DFT results

We ran PBE on rock-salt TiC (space group Fm-3m) and found that its Poisson's ratio (Hill average) is 0.214, its longitudinal speed of sound in a polycrystal is 10.05 km/s, its transverse speed of sound in a polycrystal is 6.063 km/s and its elastic Debye temperature is 920.6 K. Measurements on it find a Poisson's ratio of 0.191 (NaCl type, 293 K), a longitudinal speed of sound of 10.03 km/s (298 K), a transverse speed of sound of 6.1 km/s (ceramic, 96% dense, pulse-echo ultrasonic) and a Debye temperature of 845 K (calorimetric).
We ran non-SCC DFTB (tight binding) on hexagonal silica (space group P6_322, #182) (at 2 GPa) (remark: without LO-TO splitting) and found that its highest zone-center phonon frequency is 1262 cm-1. When SiO2 (rutile (stishovite), P42/mnm) at ambient pressure is measured, the highest zone-centre phonon is 967 cm⁻¹ (Raman scattering).